- Cu$_2$BeGeTe$_4$ [I$\bar{4}$]: r²SCAN κ$_L$ along a at room temperature (BTE, r2SCAN) 11.98 W/m·K, phonon thermal conductivity along b at room temperature from r²SCAN Boltzmann transport calculations 11.98 W/m·K, lattice contribution to the c-axis thermal conductivity at room temperature from Boltzmann transport theory at the r2SCAN level 10.90 W/m·K, phonon mean free path at 50% cumulative lattice thermal conductivity at room temperature (BTE, r2SCAN) 158.2 nm, mean κ$_{lat}$ at room temperature with no phonon–isotope scattering (r2SCAN phonon BTE) 11.96 W/m·K, 4ph share of heat-carrying phonon scattering at room temperature in r2SCAN 12.7 %
- CdAlSbTe [R3m]: r²SCAN κ$_L$ along a at room temperature (BTE, r2SCAN) 9.76 W/m·K, phonon thermal conductivity along b at room temperature from r²SCAN Boltzmann transport calculations 9.76 W/m·K, lattice contribution to the c-axis thermal conductivity at room temperature from Boltzmann transport theory at the r2SCAN level 7.01 W/m·K, phonon mean free path at 50% cumulative lattice thermal conductivity at room temperature (BTE, r2SCAN) 60.0 nm, mean κ$_{lat}$ at room temperature with no phonon–isotope scattering (r2SCAN phonon BTE) 9.03 W/m·K, Γ$_{4ph}$/Γ$_{total}$ of heat-carrying phonons at room temperature (r2SCAN, BTE) 20.0 %
- FeB$_2$ [Pnma]: r²SCAN κ$_L$ along a at room temperature (BTE, r2SCAN) 50.58 W/m·K, phonon thermal conductivity along b at room temperature from r²SCAN Boltzmann transport calculations 57.00 W/m·K, lattice contribution to the c-axis thermal conductivity at room temperature from Boltzmann transport theory at the r2SCAN level 51.62 W/m·K, phonon mean free path at 50% cumulative lattice thermal conductivity at room temperature (BTE, r2SCAN) 79.5 nm, mean κ$_{lat}$ at room temperature with no phonon–isotope scattering (r2SCAN phonon BTE) 55.85 W/m·K, Γ$_{4ph}$/Γ$_{total}$ of heat-carrying phonons at room temperature (r2SCAN, BTE) 2.3 %
- full-Heusler Fe$_2$VAl: r²SCAN κ$_L$ along a at room temperature (BTE, r2SCAN) 89.94 W/m·K, phonon thermal conductivity along b at room temperature from r²SCAN Boltzmann transport calculations 89.94 W/m·K, lattice contribution to the c-axis thermal conductivity at room temperature from Boltzmann transport theory at the r2SCAN level 89.94 W/m·K, phonon mean free path at 50% cumulative lattice thermal conductivity at room temperature (BTE, r2SCAN) 67.8 nm, mean κ$_{lat}$ at room temperature with no phonon–isotope scattering (r2SCAN phonon BTE) 97.73 W/m·K, Γ$_{4ph}$/Γ$_{total}$ of heat-carrying phonons at room temperature (r2SCAN, BTE) 6.2 % [experiment: thermal conductivity 26 W/(m K) (polycrystal, 300 K, less the electrons' part, laser flash and 3-omega)]
- NaBeSb [P6$_3$/mmc]: r²SCAN κ$_L$ along a at room temperature (BTE, r2SCAN) 9.35 W/m·K, phonon thermal conductivity along b at room temperature from r²SCAN Boltzmann transport calculations 9.35 W/m·K, lattice contribution to the c-axis thermal conductivity at room temperature from Boltzmann transport theory at the r2SCAN level 1.43 W/m·K, phonon mean free path at 50% cumulative lattice thermal conductivity at room temperature (BTE, r2SCAN) 33.8 nm, mean κ$_{lat}$ at room temperature with no phonon–isotope scattering (r2SCAN phonon BTE) 6.76 W/m·K, Γ$_{4ph}$/Γ$_{total}$ of heat-carrying phonons at room temperature (r2SCAN, BTE) 26.5 %
- SrGa$_2$As$_2$ [P2/m]: r²SCAN κ$_L$ along a at room temperature (BTE, r2SCAN) 4.35 W/m·K, phonon thermal conductivity along b at room temperature from r²SCAN Boltzmann transport calculations 5.78 W/m·K, lattice contribution to the c-axis thermal conductivity at room temperature from Boltzmann transport theory at the r2SCAN level 3.88 W/m·K, phonon mean free path at 50% cumulative lattice thermal conductivity at room temperature (BTE, r2SCAN) 36.3 nm, mean κ$_{lat}$ at room temperature with no phonon–isotope scattering (r2SCAN phonon BTE) 4.73 W/m·K, Γ$_{4ph}$/Γ$_{total}$ of heat-carrying phonons at room temperature (r2SCAN, BTE) 5.2 %
- TlPd$_2$S$_3$ [P$\bar{3}$m1]: r²SCAN κ$_L$ along a at room temperature (BTE, r2SCAN) 2.40 W/m·K, phonon thermal conductivity along b at room temperature from r²SCAN Boltzmann transport calculations 2.40 W/m·K, lattice contribution to the c-axis thermal conductivity at room temperature from Boltzmann transport theory at the r2SCAN level 0.36 W/m·K, phonon mean free path at 50% cumulative lattice thermal conductivity at room temperature (BTE, r2SCAN) 7.5 nm, mean κ$_{lat}$ at room temperature with no phonon–isotope scattering (r2SCAN phonon BTE) 1.81 W/m·K, Γ$_{4ph}$/Γ$_{total}$ of heat-carrying phonons at room temperature (r2SCAN, BTE) 15.4 %
- MoO2Br2 [Cc]: r²SCAN+D4 κ$_L$ along a at room temperature (BTE, r2SCAN) 0.66 W/m·K, phonon thermal conductivity along b at room temperature from r²SCAN Boltzmann transport calculations 2.49 W/m·K, lattice contribution to the c-axis thermal conductivity at room temperature from Boltzmann transport theory at the r2SCAN level 3.34 W/m·K, Γ$_{4ph}$/Γ$_{total}$ of heat-carrying phonons at room temperature (r2SCAN, BTE) 18.2 %, phonon mean free path at 50% cumulative lattice thermal conductivity at room temperature (BTE, r2SCAN) 4.9 nm, mean κ$_{lat}$ at room temperature with no phonon–isotope scattering (r2SCAN phonon BTE) 2.14 W/m·K